crystal, symmetry, case, theory, V/N [Å³ per atom], experiment
hexagonal diamond Si, P63/mmc, -0.5% biaxial strain in the (10-10) plane, PET-OMAD-S (machine-learned potential), 19.9, unstrained Si (Fd-3m): volume 20.02 Å³/atom (diffraction)
cotunnite-type SnCl₂, -, +3% biaxial strain in the (100) plane, vdW-DF, 30.1, unstrained SnCl2 (Pnma): volume 26.49 Å³/atom (diffraction)